Simulation summary

Calculations on SrAg2Al3 in P6/mmm with WC yield a computed E_gap of 0.00 eV.
Calculations on GeSn6C in Amm2 with HSE06 yield a computed E_gap of 0.00 eV.
With BEEF-vdW, we obtain for SmCo2P2 in I4/mmm (-0.8% uniaxial strain along [001]) a computed E_gap of 0.00 eV.
With HSE06, we obtain for SrAuAl2Ge in I4mm (under an applied pressure of 0.5 GPa) a computed E_gap of 0.00 eV.
Calculations on MnBeSe2 in P-4m2 (ferromagnetic alignment) with HSE06 yield a computed E_gap of 1.85 eV.
With HSE06, we obtain for FeIr6Cu in P4/mmm (-2.4% uniaxial strain along [110]) a computed E_gap of 0.00 eV.
With r2SCAN+D3(BJ)-ATM, we obtain for C5H4N2O3S2 in P-1 (at 1 GPa) a computed E_gap of 2.24 eV.
Calculations on AgAlSTe in Cc (P1 chemical order, 67% hetero-pairs) with LDA yield a computed E_gap of 1.19 eV.
Calculations on Be4ZnTe5 in I-4m2 with r²SCAN yield a computed E_gap of 2.29 eV.
Calculations on 4H-tin(IV) sulfide (under an applied pressure of 8 GPa) with HSE06+D3(BJ) yield a computed E_gap of 1.55 eV. In the lab, SnS2 (4-layer polytype, P63mc) at ambient pressure shows a band gap of 2.22 eV (optical absorption).
With vdW-DF3-opt2, we obtain for ordered Zr0.5Ti0.5Se2 in P2/m (-3% strain along [010], no Poisson relaxation) a computed E_gap of 0.00 eV.
Calculations on Zr2Mo2CN3 in Imm2 with HSE06 yield a computed E_gap of 0.00 eV.
With GAM, we obtain for C6Cl2N2S4 in P21/c (at 4 GPa) a computed E_gap of 0.54 eV.
With revTPSS, we obtain for Pb2LaNbO6 in C2/m a computed E_gap of 2.03 eV.
With HSE06+D3(BJ), we obtain for germanium diarsenide (GeAs2) in Pbam a computed E_gap of 1.03 eV. Measurements on it find a band gap of 1.06 eV (orthorhombic GeAs2 type).
Calculations on GeS2 in I-42d (-3% uniaxial strain along [001]) with RS-DDH yield a computed E_gap of 4.13 eV. In the lab, unstrained GeS2 (amorphous, glass) shows an optical gap of 3.2 eV (approximate).
With r²SCAN, we obtain for WPtCu in I4mm a computed E_gap of 0.00 eV.
Calculations on C8H18As2O4 in C2/m (under an applied pressure of 2 GPa) with r2SCAN+D4 yield a computed E_gap of 4.48 eV.
Calculations on InAl4P4N in Imm2 with B1WC yield a computed E_gap of 1.87 eV.
Calculations on RbNa2Ag3P2 in R-3m with HSE06 yield a computed E_gap of 1.25 eV.
Calculations on RbKPb2P2 in P3m1 with LDA+SOC yield a computed E_gap of 0.38 eV.
With PBE0-1/3, we obtain for Mg2Cd4Se2S3Te in Cm a computed E_gap of 3.03 eV.
With r²SCAN, we obtain for Sn4GeSiC2 in Pm (under an applied pressure of 2 GPa) a computed E_gap of 0.00 eV.
With r2SCAN+D3(BJ), we obtain for zirconium triselenide (ZrSe3) in Cmcm a computed E_gap of 0.56 eV. Experimentally, ZrSe3 (ZrSe3 type, P21/m) has an optical gap of 1.25 eV.
With DD-r2SCANH, we obtain for SrInAlF6 in P312 a computed E_gap of 6.89 eV.
With DD-PBE0, we obtain for InAl5P2As4 in P3m1 (-1% biaxial strain parallel to (0001)) a computed E_gap of 1.14 eV.
Calculations on Hf3Ti2In3 in Immm ([001]–[100] shear strain: +3.6%) with HSEsol+SOC yield a computed E_gap of 0.00 eV.
With r2SCAN+D3(BJ)-ATM+SOC, we obtain for C5H4N2Se2 in P21/m (under an applied pressure of 0.5 GPa) a computed E_gap of 0.00 eV.
Calculations on Mg2CuAl in P63/mmc with TPSS yield a computed E_gap of 0.00 eV.
Calculations on molybdenum mononitride (MoN) in P63/mmc ([0001]–[11-20] shear strain: +4.5%) with HSE06 yield a computed E_gap of 0.00 eV. In the lab, unstrained MoN (P63mc) shows a band gap of 0 eV (a metal, no gap).
With HSE06, we obtain for MgIr2Sn2 in P-3m1 a computed E_gap of 0.00 eV.
Calculations on BaCaBiBr in R-3m (under uniaxial strain of -1.5% in the [1-100] direction) with HSE06 yield a computed E_gap of 2.42 eV.